Simulation summary

* MnFe8Pt3 (No. 47): r²SCAN (remark: not the ground state; doubtful: it relaxed to a cell whose proportions differ from the given one's by over 8%) longitudinal speed of sound in a polycrystal 4.656 km/s, transverse speed of sound in a polycrystal 2.155 km/s, elastic Debye temperature 304.8 K
* platinum: SevenNet-l3i5 (machine-learned potential) longitudinal speed of sound in a polycrystal 3.963 km/s, transverse speed of sound in a polycrystal 1.660 km/s, elastic Debye temperature 223.1 K [expt.: longitudinal speed of sound 3.96 km/s (298 K), transverse speed of sound 1.67 km/s (298 K), Debye temperature 225 K (average value)]
* CaPbGe2O6 (No. 225): GGA-PBEsol longitudinal speed of sound in a polycrystal 6.819 km/s, transverse speed of sound in a polycrystal 4.009 km/s, elastic Debye temperature 596.2 K
* TaPt7 (Fm-3m): GFN1-xTB (tight binding) longitudinal speed of sound in a polycrystal 3.562 km/s, transverse speed of sound in a polycrystal 1.258 km/s, elastic Debye temperature 166.6 K
* Ti6RhPd (No. 200): MACE-MPA-0 (machine-learned potential) longitudinal speed of sound in a polycrystal 5.408 km/s, transverse speed of sound in a polycrystal 2.307 km/s, elastic Debye temperature 309.3 K
* Mg2IrO4 (No. 10): r²SCAN longitudinal speed of sound in a polycrystal 5.946 km/s, transverse speed of sound in a polycrystal 3.266 km/s, elastic Debye temperature 494.2 K
* LiNi2 (Pnma), on the lattice of MgNi2: r²SCAN longitudinal speed of sound in a polycrystal 3.884 km/s, transverse speed of sound in a polycrystal 2.044 km/s, elastic Debye temperature 294.6 K
* K2TaRuO6 (Fm-3m): GGA-PBEsol (remark: not the ground state; doubtful) longitudinal speed of sound in a polycrystal 7.539 km/s, transverse speed of sound in a polycrystal 4.394 km/s, elastic Debye temperature 632.5 K
* VPd3 (P63/mmc): r²SCAN longitudinal speed of sound in a polycrystal 4.932 km/s, transverse speed of sound in a polycrystal 2.412 km/s, elastic Debye temperature 331.0 K [expt.: VPd3 (I4/mmm): longitudinal speed of sound 5.137 km/s (polycrystal, ultrasonic), transverse speed of sound 2.66 km/s (by ultrasonic measurement, on a polycrystal)]
* cubic rubidium cadmium chloride: MACE-MPA-0 (machine-learned potential) longitudinal speed of sound in a polycrystal 3.415 km/s, transverse speed of sound in a polycrystal 1.786 km/s, elastic Debye temperature 192.1 K
* TaNbNiAl (No. 216), fixed TaMoNiAl cell: PET-OMat-S (machine-learned potential) longitudinal speed of sound in a polycrystal 4.767 km/s, transverse speed of sound in a polycrystal 1.730 km/s, elastic Debye temperature 237.7 K
* Sr2ReCdO6 (No. 225): SevenNet-l3i5 (machine-learned potential) longitudinal speed of sound in a polycrystal 4.768 km/s, transverse speed of sound in a polycrystal 1.628 km/s, elastic Debye temperature 226.6 K
* ordered Mg0.5Zn0.5LaIn (No. 67): GGA-PBEsol (remark: doubtful: it relaxed to a cell whose proportions differ from the given one's by over 8%) longitudinal speed of sound in a polycrystal 3.567 km/s, transverse speed of sound in a polycrystal 1.898 km/s, elastic Debye temperature 211.5 K
* Ru3Ge (No. 221): SevenNet-l3i5 (machine-learned potential) longitudinal speed of sound in a polycrystal 5.480 km/s, transverse speed of sound in a polycrystal 1.645 km/s, elastic Debye temperature 230.2 K
* MnCo2B4 (No. 71): r²SCAN longitudinal speed of sound in a polycrystal 8.535 km/s, transverse speed of sound in a polycrystal 4.960 km/s, elastic Debye temperature 833.8 K
* MgVSe2 (No. 12): r²SCAN longitudinal speed of sound in a polycrystal 5.275 km/s, transverse speed of sound in a polycrystal 3.096 km/s, elastic Debye temperature 378.8 K
* cubic double perovskite barium magnesium tungstate: SevenNet-l3i5 (machine-learned potential) longitudinal speed of sound in a polycrystal 5.485 km/s, transverse speed of sound in a polycrystal 3.103 km/s, elastic Debye temperature 426.8 K
* Pt7Al (Fm-3m): GFN1-xTB (tight binding) longitudinal speed of sound in a polycrystal 3.419 km/s, transverse speed of sound in a polycrystal 0.882 km/s, elastic Debye temperature 118.3 K
* FePd2PtNi4 (No. 47), fixed FeCo2PtNi4 cell: r²SCAN longitudinal speed of sound in a polycrystal 6.094 km/s, transverse speed of sound in a polycrystal 3.012 km/s, elastic Debye temperature 446.5 K
* PdNi4Ag (No. 216): SevenNet-l3i5 (machine-learned potential) longitudinal speed of sound in a polycrystal 5.565 km/s, transverse speed of sound in a polycrystal 2.740 km/s, elastic Debye temperature 390.3 K
* Nb3Cr (No. 71): GGA-PBEsol longitudinal speed of sound in a polycrystal 5.138 km/s, transverse speed of sound in a polycrystal 1.642 km/s, elastic Debye temperature 221.0 K
* cubic Laves phase lanthanum dialuminide (No. 227): SevenNet-l3i5 (machine-learned potential) longitudinal speed of sound in a polycrystal 4.221 km/s, transverse speed of sound in a polycrystal 1.773 km/s, elastic Debye temperature 211.2 K [expt.: Debye temperature 352 K (calorimetric, low-temperature heat capacity)]
* PdTe2 (Pa-3): LDA longitudinal speed of sound in a polycrystal 4.080 km/s, transverse speed of sound in a polycrystal 1.938 km/s, elastic Debye temperature 225.9 K [expt.: PdTe2 (CdI2-type 1T, P-3m1): Debye temperature 207 K (single crystal, calorimetric, specific heat)]
* SrPd5 (No. 216): PET-OMat-S (machine-learned potential) longitudinal speed of sound in a polycrystal 3.946 km/s, transverse speed of sound in a polycrystal 1.808 km/s, elastic Debye temperature 229.4 K
* Cr7Ga3 (No. 12): r²SCAN (remark: doubtful) longitudinal speed of sound in a polycrystal 5.299 km/s, transverse speed of sound in a polycrystal 3.322 km/s, elastic Debye temperature 451.0 K
* trimanganese silicide (No. 223): PET-OMat-S (machine-learned potential) longitudinal speed of sound in a polycrystal 7.040 km/s, transverse speed of sound in a polycrystal 4.090 km/s, elastic Debye temperature 607.8 K
* CsVCl6 (F-43m): PET-OMat-S (machine-learned potential) longitudinal speed of sound in a polycrystal 1.663 km/s, transverse speed of sound in a polycrystal 0.746 km/s, elastic Debye temperature 76.00 K
* ordered In0.75Al0.25P0.5Sb0.5 (No. 38): PET-MAD-S 1.6 (machine-learned potential) longitudinal speed of sound in a polycrystal 4.273 km/s, transverse speed of sound in a polycrystal 2.312 km/s, elastic Debye temperature 251.2 K
* TiTaMo4 (No. 216): SevenNet-0 (machine-learned potential) longitudinal speed of sound in a polycrystal 4.771 km/s, transverse speed of sound in a polycrystal 1.622 km/s, elastic Debye temperature 212.6 K
* Be4OsGe (No. 216): MACE-MPA-0 (machine-learned potential) longitudinal speed of sound in a polycrystal 7.211 km/s, transverse speed of sound in a polycrystal 3.536 km/s, elastic Debye temperature 556.8 K
* TiMnAu6 (C2/m): GGA-PBEsol longitudinal speed of sound in a polycrystal 3.731 km/s, transverse speed of sound in a polycrystal 1.648 km/s, elastic Debye temperature 217.8 K
* V6NiGe (No. 200): SevenNet-l3i5 (machine-learned potential) longitudinal speed of sound in a polycrystal 5.896 km/s, transverse speed of sound in a polycrystal 2.497 km/s, elastic Debye temperature 355.9 K